Q: What does r²SCAN+rVV10 give for RbCrP₂Se₆S in C2?
A: The mh* along [101] is 1.1 m_e, the hole effective mass along a direction 18° from [101̄] is 7.3 m_e and the hole effective mass along b is 32 m_e.

Q: What does r²SCAN+U give for SrCoF₄ in I4/mcm?
A: The hole effective mass mh* in the (001) plane is 22 m_e.

Q: What does r²SCAN+rVV10 give for Cs4CmO4 in C2/m?
A: The hole effective mass along b is 2.8 m_e and the a-axis hole effective mass is 19 m_e.

Q: What does r²SCAN+rVV10 give for KCmSe₂ in R3̄m?
A: The hole effective mass mh* in the (001) plane is 0.71 m_e and the hole effective mass along c is 3.3 m_e.

Q: What does r2SCAN meta-GGA give for Sr₂UVS₆ in P1̄?
A: The hole effective mass at 10 degrees from the direction perpendicular to the bc plane is 1.1 m_e, the hole effective mass along a direction 16° from [011̄] is 1.4 m_e and the hole effective mass along a direction 13° from [011] is 3.8 m_e.

Q: What does r2SCAN meta-GGA give for AcAuSbH in P3m1?
A: The hole effective mass mh* in the (001) plane is 0.096 m_e and the hole effective mass along c is 0.37 m_e.

Task: estimate the r²SCAN+rVV10 result for Fr4AtBr3 in Cmmm.
Answer: hole effective mass along c 1.4 m_e and a-axis hole effective mass 10 m_e

Q: What does r²SCAN+rVV10 give for Cs₂MnTiTe₄ in Fddd?
A: The a-axis hole effective mass is 0.63 m_e, the hole effective mass along c is 0.70 m_e and the hole effective mass along b is 2.9 m_e.

Q: What does r2SCAN meta-GGA give for Ag₃RhF₆ in Fmmm?
A: The hole effective mass along b is 1.7 m_e, the hole effective mass along c is 4.4 m_e and the a-axis hole effective mass is 4.7 m_e.

Task: estimate the r2SCAN meta-GGA result for YIr2O6 in P-31m.
Answer: hole effective mass mh* in the (001) plane 4.2 m_e and hole effective mass along c 8.5 m_e

Q: What does r²SCAN+rVV10 give for hexagonal GaTe in P6₃/mmc?
A: The hole effective mass mh* in the (001) plane is 0.92 m_e and the hole effective mass along c is 0.12 m_e.
Experimentally, GaTe (C2/m) has a hole mass of 0.6 m_e (single crystal, density-of-states mass from a fit to Hall data). Experimentally, GaTe (monoclinic, C2/m) has a hole mass of 1.34 m_e.

Q: What does r²SCAN+rVV10 give for RbPbSmBr₆ in P3̄1c?
A: The hole effective mass mh* in the (001) plane is 9.5 m_e and the hole effective mass along c is 8.9 m_e.

Q: What does r2SCAN meta-GGA give for Li₂SrOs₂O₇ in I4/mmm?
A: The hole effective mass mh* in the (001) plane is 0.98 m_e.

Q: What does r²SCAN+U give for BaMoF₅ in C2/c?
A: The a-axis hole effective mass is 44 m_e.

Task: estimate the r²SCAN+rVV10 result for K2PrSmS4 in P2/m.
Answer: hole effective mass along b 0.68 m_e, a-axis hole effective mass 0.68 m_e and mh* (⊥ ab plane) 3.2 m_e

Task: estimate the r²SCAN+rVV10 result for C24H16O4 in C2.
Answer: hole effective mass at 6° from the a axis 23 m_e